Calculated properties

We ran r2SCAN meta-GGA on Ga2Sb [P63/mmc] (+2.4% uniaxial strain along [0001], other dimensions held) and found that its density of states within about 0.2 eV of the Fermi level is 0.372 states/eV per atom and its uniaxial stress, positive in tension is 1.780 GPa. We ran SG4 on Zn2InGa [P4/mmm] and found that its density of states within about 0.2 eV of the Fermi level is 0.346 states/eV per atom. When unstrained FeGe2 (tetragonal Al2Cu type, I4/mcm) is measured, the ordered moment is 1.2 μB (for Fe). When CuAl2-type iron digermanide (-2.4% uniaxial strain along [001], other dimensions held) is calculated with PBEsol+SOC, the density of states within about 0.2 eV of the Fermi level is 0.466 states/eV per atom, the largest spin moment on one atom is 1.302 μB and the largest orbital moment on one atom, in size is 0.021 μB. When Ti2VC3 [P-3m1] is calculated with WC, the density of states within about 0.2 eV of the Fermi level is 0.339 states/eV per atom. We ran DFT (PBEsol) on HfZrRu2Sb2 [P-4m2] (+2.4% uniaxial strain along [110], other dimensions held) and found that its density of states within about 0.2 eV of the Fermi level is 1.328 states/eV per atom, its energy relative to the unstrained cell is 7.926 meV/atom and its uniaxial stress, positive in tension is 5.065 GPa. We ran DFT (PBEsol) on HfCo2Ga [Fm-3m] and found that its density of states within about 0.2 eV of the Fermi level is 0.435 states/eV per atom, its mean Fermi velocity is 3.321 10⁵ m/s, its spin polarisation near the Fermi level is 60.62 % and its largest spin moment on one atom is 0.567 μB. When MgCu4Sn [F-43m] (+2% biaxial strain in the (001) plane) is calculated with SCAN+rVV10, the density of states within about 0.2 eV of the Fermi level is 0.142 states/eV per atom, the energy relative to the unstrained cell is 5.572 meV/atom and the mean in-plane stress, positive in tension is 3.828 GPa. When TiW3 [Fm-3m] is calculated with DFT-LDA, the density of states within about 0.2 eV of the Fermi level is 0.739 states/eV per atom and the mean Fermi velocity is 6.127 10⁵ m/s. We ran r2SCAN meta-GGA on Ti3GaAl2 [Cmmm] and found that its density of states within about 0.2 eV of the Fermi level is 0.728 states/eV per atom, its Drude plasma energy (mean over directions) is 4.839 eV and its resistivity times mean free path, ρλ (mean over directions) is 9.745 10⁻¹⁶ Ω m². When ordered Zr0.5Hf0.5V2 [F-43m] (on the lattice of ZrV4W) is calculated with DFT (PBEsol) (remark: doubtful: the average over energy may be far from the value at the Fermi level itself, and can even change the other way), the density of states within about 0.2 eV of the Fermi level is 1.653 states/eV per atom. We ran DFT-LDA on CoCuAl [I4mm] (-2.4% uniaxial strain along [110]) and found that its density of states within about 0.2 eV of the Fermi level is 0.539 states/eV per atom and its mean Fermi velocity is 3.590 10⁵ m/s. When ordered AgTe0.5S0.5 [Cmc2_1] is calculated with DFT-LDA, the density of states within about 0.2 eV of the Fermi level is 0.166 states/eV per atom. Experiment gives Mn3Ir (phase not stated) an ordered moment of 2.6 μB (for Mn). When Mn3Ir [Pm-3m] is calculated with optB86b-vdW, the density of states within about 0.2 eV of the Fermi level is 1.464 states/eV per atom, the mean Fermi velocity is 3.463 10⁵ m/s, the spin polarisation near the Fermi level is 7.95 % and the largest spin moment on one atom is 0.447 μB. When orthorhombic palladium monosilicide (-1% biaxial strain in the (001) plane) is calculated with r2SCAN meta-GGA, the density of states within about 0.2 eV of the Fermi level is 0.263 states/eV per atom, the energy relative to the unstrained cell is 2.093 meV/atom and the mean in-plane stress, positive in tension is -2.284 GPa. We ran r2SCAN meta-GGA on TiCr5 [C2/m] (-2.4% biaxial strain in the (010) plane) and found that its density of states within about 0.2 eV of the Fermi level is 0.626 states/eV per atom, its energy relative to the unstrained cell is 15.44 meV/atom and its mean in-plane stress, positive in tension is -8.530 GPa. When Ti4CN3 [P-3m1] is calculated with HSE06 hybrid DFT, the density of states within about 0.2 eV of the Fermi level is 0.253 states/eV per atom. When MgScTiCSn [Pmmm] (+1.5% uniaxial strain along [010]) is calculated with r2SCAN meta-GGA, the density of states within about 0.2 eV of the Fermi level is 0.559 states/eV per atom, the energy relative to the unstrained cell is 2.113 meV/atom and the uniaxial stress, positive in tension is 2.567 GPa. We ran r2SCAN meta-GGA on tetragonal diplatinum silicide (+2.4% biaxial strain in the (100) plane, other dimensions held) and found that its density of states within about 0.2 eV of the Fermi level is 0.240 states/eV per atom, its mean Fermi velocity is 11.19 10⁵ m/s, its energy relative to the unstrained cell is 24.74 meV/atom and its mean in-plane stress, positive in tension is 10.01 GPa. When Al2Ru [P4/mmm] is calculated with r2SCAN meta-GGA, the density of states within about 0.2 eV of the Fermi level is 0.176 states/eV per atom, the shear modulus (Hill average) is 109.5 GPa, the Young's modulus (Hill average) is 271.4 GPa, the Poisson's ratio (Hill average) is 0.240, the longitudinal speed of sound in a polycrystal is 7.181 km/s and the transverse speed of sound in a polycrystal is 4.202 km/s. We ran r²SCAN-L on ScCuSn [P6_3mc] and found that its density of states within about 0.2 eV of the Fermi level is 0.187 states/eV per atom. We ran HSE06 hybrid DFT on AlWO4 [Cmmm] and found that its density of states within about 0.2 eV of the Fermi level is 0.048 states/eV per atom. When LiBaN [P42/mmc] is calculated with DFT (PBEsol), the density of states within about 0.2 eV of the Fermi level is 0.102 states/eV per atom, the shear modulus (Hill average) is 18.37 GPa, the Young's modulus (Hill average) is 48.84 GPa, the elastic constant C11 is 84.62 GPa, the elastic constant C12 is 21.00 GPa and the elastic constant C13 is 31.70 GPa. When Ta2RuNi [P4/mmm] is calculated with r²SCAN+rVV10, the density of states within about 0.2 eV of the Fermi level is 0.791 states/eV per atom and the mean Fermi velocity is 5.079 10⁵ m/s. When D022 vanadium trialuminide (+2.25% shear strain between [100] and [001]) is calculated with r²SCAN+rVV10, the density of states within about 0.2 eV of the Fermi level is 0.215 states/eV per atom and the mean Fermi velocity is 2.028 10⁵ m/s. We ran LDA (VWN) on Zr2N [P4_2/mnm] and found that its density of states within about 0.2 eV of the Fermi level is 0.534 states/eV per atom. When YPtInAl4 [P4/mmm] is calculated with MS-B86bl, the density of states within about 0.2 eV of the Fermi level is 0.385 states/eV per atom. When La3Mg2Ga [P-3m1] is calculated with mBEEF, the density of states within about 0.2 eV of the Fermi level is 0.933 states/eV per atom. We ran HSE06 hybrid DFT on ZrFe4Au [F-43m] (-1.5% biaxial strain in the (001) plane) and found that its density of states within about 0.2 eV of the Fermi level is 0.514 states/eV per atom, its spin polarisation near the Fermi level is -8.46 %, its largest spin moment on one atom is 2.993 μB, its energy relative to the unstrained cell is 4.950 meV/atom and its mean in-plane stress, positive in tension is -3.769 GPa. When RuPt5 [Cmmm] (on the lattice of RuIr5) is calculated with r²SCAN+rVV10, the density of states within about 0.2 eV of the Fermi level is 1.340 states/eV per atom. We ran DFT (PBEsol) on PdGa7 [Fm-3m] and found that its density of states within about 0.2 eV of the Fermi level is 0.408 states/eV per atom, its elastic constant C11 is 88.05 GPa, its elastic constant C12 is 72.89 GPa and its elastic constant C44 is -3.20 GPa. We ran BEEF-vdW on Ti4MoCu3 [P4/mmm] and found that its density of states within about 0.2 eV of the Fermi level is 0.942 states/eV per atom, its spin polarisation near the Fermi level is -3.54 % and its largest spin moment on one atom is 0.631 μB. We ran DFT (PBEsol) on Zn2C [P6_3/mmc] and found that its density of states within about 0.2 eV of the Fermi level is 0.344 states/eV per atom, its elastic constant C11 is 169.8 GPa, its elastic constant C12 is 27.18 GPa, its elastic constant C13 is 66.29 GPa, its elastic constant C33 is 121.4 GPa and its elastic constant C44 is -12.37 GPa.